C17H22B10 in P-1, at 0.5 GPa | AK13 | theoretical Eg 2.14 eV
O3 Sc2 Ti1 in P-3m1, #164 | RPA@r2SCAN | E_f -2.86 eV atom⁻¹
Ti7W5 in Cmmm, +3% biaxial strain in the (001) plane | EAM (force field) | E(ε) − E(0) 21.26 meV/atom | average in-plane normal stress (+ tensile, − compressive) 6.545 GPa
MnN (manganese mononitride) in I4/mmm, #139, biaxially strained by +1% in the (001) plane | PBEsol | strain perpendicular to the (001) plane -0.459 %
Cd1 Se3 Te1 Zn3 in Imm2, #44 | HSE06 | theoretical Eg 1.47 eV
Sn1 Ti3 in Pmmn, #59 | PBEsol+DMFT | maximum PM-phase persistent d-shell moment 0.272 μB | largest instantaneous d-electron local moment 1.694 μB | quasiparticle mass renormalisation 1.294
Cu1 Ge1 In1 S3 in Ama2, #40, using the InCuSnS3 cell parameters | r2SCAN | mean nearest-neighbour distance 2.384 Å | mean bond length between the Ge site and its 6 nearest neighbours 2.887 Å
Pb3 S1 Se1 Te1 in C2/m, #12, +2.4% (100) biaxial strain, out-of-plane dimension fixed | AM05 | theoretical lowest direct band-gap energy E_dir 0.558 eV
P1 Sb3 Ti1 in Pm, #6, +2% uniaxial strain parallel to [010] | PBEsol+DMFT | maximum PM-phase persistent d-shell moment 0.332 μB | largest instantaneous d-electron local moment 1.668 μB | quasiparticle mass renormalisation 1.214
InSbTe3 in Cm | r2SCAN+D3(BJ) | volume per atom 32.4 A^3/atom
Co1 Ti2 in I4/mmm, #139, uniaxial strain ∥ [110]: +2.4%, transverse dimensions constant | LDA | magnetic moment 0.00 μ_B/atom
Ba2 Ni1 Pt1 S6 in P3m1, #156 | PET-OMAD-S (machine-learned potential) | frequency of the lowest Γ-point optical mode (negative values denote imaginary frequencies) 28.98 1/cm
At1 C1 N1 in R3m, #160 | LDA | C33 266.3 GPa | C44 3.24 GPa | Poisson's ratio (Hill) 0.254
C1 Sb1 V2 in P63/mmc, #194, biaxially strained by +4.5% in the (0001) plane | PBEsol | DOS within ~0.2 eV of EF 0.930 states/eV per atom | E(ε) − E(0) 48.24 meV/atom | average in-plane normal stress (+ tensile, − compressive) 12.61 GPa
CH3Cl in Cmc21, #36, under 3 GPa pressure | rVV10 | volume per atom 9.6 A^3/atom
Au1 Cs1 O8 S2 in P-1, #2 | r2SCAN | volume per atom 15.8 A^3/atom [measured: Au1 Cs1 O8 S2 (P21/c): volume = 16.11 Å³/atom (diffraction)]
Be3 Cd2 Se5 in I-4m2, #119 | MACE-MPA-0 (machine-learned potential) | C44 30.50 GPa | Poisson's ratio (Hill) 0.307 | polycrystalline P-wave velocity 4.435 km/s | polycrystalline transverse sound velocity 2.342 km/s | elastic Debye temperature θD 278.8 K
CsNa2OCl in P4/mbm | GAM | E_f -1.22 eV atom⁻¹
ZnHg2S2Se in C2 | r2SCAN+rVV10 | mean bond length between the Zn site and its 4 nearest neighbours 2.377 Å
Al5 Co1 Rh2 W2 in P1, #1, ordered variant in Cm | r2SCAN | D_calc 9.209 g/cm³ | mean nearest-neighbour distance 2.513 Å
ordered W1.5Mo1.5Ni in P4mm, #99, under +3% shear between [001] and [110] | MS-PBEl | DOS within ~0.2 eV of EF 0.799 states/eV per atom
Co1 In1 Pt6 in P4/mmm, #123 | optB88-vdW+SOC (remark: not the ground state) | DOS within ~0.2 eV of EF 1.079 states/eV per atom | largest on-site spin moment 1.900 μB | largest single-atom μ_orb (magnitude) 0.052 μB
Cu2Te in Cmcm, +1% biaxial strain in the (010) plane | rVV10 | volume per atom 20.5 A^3/atom
Mo1 S6 Sn1 Zr1 in P3m1, #156 | r2SCAN+rVV10 | DOS within ~0.2 eV of EF 0.212 states/eV per atom
Co1 Pt1 Rh6 in Cmmm, #65 | PBEsol | frequency of the lowest Γ-point optical mode (negative values denote imaginary frequencies) 122.4 1/cm
Pb3O4 (lead(II,IV) oxide) in Pbam, #55, under 9 GPa pressure | PBEsol | hole conductivity effective mass (directional harmonic mean) 0.250 m_e
Ru3 Ta8 Zn1 in P4/mmm, #123, using the Zr8Ru3Zn cell parameters | MACE-MPA-0 (machine-learned potential) | modulus of rigidity (Hill average) 17.56 GPa | VRH Young's modulus 40.09 GPa | C11 74.19 GPa | C12 27.63 GPa | C13 13.30 GPa | C33 8.48 GPa
Sr2AlNbO6 (strontium aluminum niobate) in P4/mmm, #123, 67% unlike-species pairs, P4/mmm ordering | HSE06 | configurational energy (Fm-3m ordering taken as zero) 45.40 meV/atom
Cd1 La2 O2 Pd1 Sb2 in P-4m2, #115 | HSE06 | DOS within ~0.2 eV of EF 0.189 states/eV per atom
Al6Si5 in R-3c, at 15 GPa | vdW-DF3-opt2 | me* 0.21 m_e
Co3Ni2 in P4/mmm | PBEsol+SOC | magnetic moment 1.26 μ_B/atom [measured: Co0.6Ni0.4 (alloy, Fm-3m): saturation moment per atom = 1.33 μB]
Al1 Ni7 in I4/mmm, #139 | EAM (force field) | bulk modulus B 148 GPa